r2SCAN meta-GGA run on wolframite-type ScNbO4 [P2/c], -1% uniaxial strain along [001] (remark: without LO-TO splitting) finished: highest phonon wavenumber at q = 0 (without LO–TO splitting) = 822 cm-1
TM run on La2OTe2 [Ibam] finished: calculated band gap = 0.2 eV
rev-vdW-DF2 run on SrRuIrAs2 [I-4m2] finished: heat of formation = -0.6 eV atom⁻¹
GGA-PBEsol run on SrAgIn [Imm2] finished: density of electronic states g(E) within roughly 0.2 eV on either side of the Fermi level = 0.550 states/eV per atom, Hill-averaged shear modulus G_H = 20.27 GPa, E_Hill = 53.11 GPa, VRH Poisson's ratio = 0.310, longitudinal wave speed c_L in a polycrystal = 3.370 km s⁻¹, v_t (polycrystal) = 1.768 km s⁻¹
r2SCAN meta-GGA run on InPS [P21/m] finished: heat of formation = -0.4 eV atom⁻¹
TM run on CoB (cobalt monoboride) [Cmcm] finished: atomic volume = 8 Å3/atom; vs measured: CoB (Pnma): volume 7.86 Å³/atom (diffraction)
HSE06 hybrid DFT run on CaNi2Sn2O7 [I4/mmm] (remark: not the ground state) finished: calculated band gap = 2.8 eV
MACE-MPA-0+D3(BJ) (machine-learned potential) run on La2Ti2O7 (lanthanum dititanate) [C2/m] (remark: without LO-TO splitting) finished: highest phonon wavenumber at q = 0 (without LO–TO splitting) = 798 cm-1
GGA-PBEsol run on chlorargyrite (silver monochloride), -1.6% uniaxial strain along [111] finished: E_strain = 0.216 meV/atom, uniaxial normal stress (compression negative) = -0.213 GPa
r2SCAN meta-GGA run on Ru2Al [P-3m1] (remark: not the ground state) finished: density of electronic states g(E) within roughly 0.2 eV on either side of the Fermi level = 0.317 states/eV per atom, DOS spin polarization near E_F = -18.74 %, maximum local spin moment = 1.522 Bohr magnetons
DFT-LDA run on L12 CrPd3 (remark: not the ground state) finished: atomic volume = 14 Å3/atom
HSEsol run on AgCuHgGeTe4 [I-4] (remark: doubtful: the gap is so narrow that the bands may be inverted) finished: hole effective mass (harmonic mean over directions) = 0.080 m_0
r2SCAN meta-GGA run on ordered Zn0.2Hg0.8Te [R3m] (remark: without LO-TO splitting) finished: highest phonon wavenumber at q = 0 (without LO–TO splitting) = 177 cm-1
SCAN run on MgRuIn [Pmmm] finished: calculated band gap = 0.0 eV
HSE06 hybrid DFT run on Pt3Ni2 [C2/m] finished: calculated band gap = 0.0 eV
GGA-PBEsol run on Ta2WMoP4 [P3m1] finished: heat of formation = -0.8 eV atom⁻¹
r2SCAN meta-GGA run on Li2CdSiSe2STe [Cm], +0.8% biaxial strain in the (001) plane finished: lattice constant a = 8.286 angstrom, lattice parameter b = 8.237 angstrom, unit-cell parameter c = 6.999 angstrom, volumetric mass density = 3.980 g/cm3, average nearest-neighbor distance ⟨d_NN⟩ = 2.355 angstrom, minimum first-shell distance around Te = 2.519 angstrom
MACE-MPA-0 (machine-learned potential) run on Ba3SiSe3SO [Cm] finished: K_0 = 32 GPa
DD-r²SCANH run on LaSbS2F2 [Pmn21] finished: calculated band gap = 3.0 eV
GGA-PBEsol run on Na2CaSnCl6 [R3] finished: frequency of the lowest Γ-point optical mode (negative values denote imaginary frequencies) = 68.50 cm-1, mean electronic dielectric constant ε_∞ = 3.251, directionally averaged long-wavelength refractive index = 1.803, optical birefringence (extraordinary minus ordinary) = -0.003
r²SCAN+D3(BJ) run on Sn3TeSe5 [R3], on the lattice of Pt3TeSe5 finished: density of electronic states g(E) within roughly 0.2 eV on either side of the Fermi level = 0.184 states/eV per atom
GGA-PBEsol run on BaAuZn3 [I4mm] finished: K_0 = 59 GPa
r2SCAN meta-GGA run on In4N3Sb [Pm] finished: heat of formation = 0.2 eV atom⁻¹
GGA-PBEsol run on Cd4Hg2STe5 [P3m1], -2% biaxial strain in the (0001) plane finished: E_strain = 6.169 meV/atom, average in-plane stress (σ_xx + σ_yy)/2 (tensile > 0) = -1.535 GPa